DFT results

Formula & Space group & Case & Functional & Cell volume per atom [Å³ per atom] & lab value \\
\hline
Ba2SnTiO6 & P4/mmm & - & PET-OMAD-S (machine-learned potential) & 13.3 & - \\
LaIrSi-type BaPtAs & - & - & DFT-PBE & 26.8 & - \\
LuCuBiI & P3m1, trigonal & - & PET-OMat-S+D3(BJ) (machine-learned potential) & 29.2 & - \\
Nb$_4$VN$_5$ & I4/mmm, tetragonal & biaxially strained by +1% in the (100) plane & DFT-PBEsol & 10.3 & - \\
CdZnSSe & P3m1, trigonal & - & DFT-PBEsol & 23.6 & - \\
MgCoO$_2$ & R$\bar{3}$m, rhombohedral & - & DFT-PBEsol & 9.2 & - \\
K2TaSbO6 & P4/mmm & - & SevenNet-l3i5 (machine-learned potential) & 13.0 & - \\
Sn$_2$Se$_3$Te & P$\bar{3}$m1, trigonal & - & r2SCAN+D3(BJ) & 27.8 & - \\
TaNbN$_2$ & P3m1, trigonal & - & DFT-PBE & 13.2 & - \\
CuPt-ordered Ga2PAs & R3m & +1% uniaxial strain along [11-20] & DFT-PBE & 22.4 & - \\
CaLa$_2$Zr & P$\bar{3}$m1, trigonal & - & DFT-PBE & 33.9 & - \\
LiAgSe & P2$_1$, monoclinic & biaxially strained by +0.5% in the (001) plane & DFT-PBEsol & 18.2 & - \\
ZnHgI$_4$ & P$\bar{4}$m2, tetragonal & - & DFT (LDA) & 35.9 & - \\
NiO & F$\bar{4}$3m, cubic & - & SevenNet-0 (machine-learned potential) & 13.1 & NiO (Fm-3m): volume 9.12 Å³/atom (diffraction) \\
LuScSi$_2$O$_7$ & C2, monoclinic & - & DFT-PBE & 12.2 & - \\
Ni$_3$B & Pnma, orthorhombic & - & DFT-PBEsol & 9.1 & volume 9.48 Å³/atom (293 K, diffraction) \\
bcc Ti & - & - & GFN1-xTB (tight binding) & 17.7 & volume 17.68 Å³/atom (298 K, diffraction) \\
In3GaSe4 & I422 & -1.2% biaxial strain in the (110) plane & DFT-PBE & 27.7 & - \\
2H-GaP & - & - & GFN1-xTB (tight binding) & 22.5 & GaP (F-43m): volume 20.24 Å³/atom (diffraction) \\
ZrTi4N5 & C2/m & -1% uniaxial strain along [010] & GFN1-xTB (tight binding) & 9.3 & - \\
HfTiFe$_2$H$_2$ & Amm2, orthorhombic & biaxially strained by +1.6% in the (001) plane & PET-OMat-S (machine-learned potential) & 10.5 & - \\
rock-salt TiN & Fm$\bar{3}$m, cubic & - & DFT-PBE & 9.6 & volume 9.51 Å³/atom (diffraction) \\
fcc Ni & - & - & DFT-PBE & 10.9 & volume 10.94 Å³/atom (diffraction) \\
CsO$_3$Cl & R3m, rhombohedral & - & r2SCAN+D4 & 19.2 & volume 19.67 Å³/atom (298 K, diffraction) \\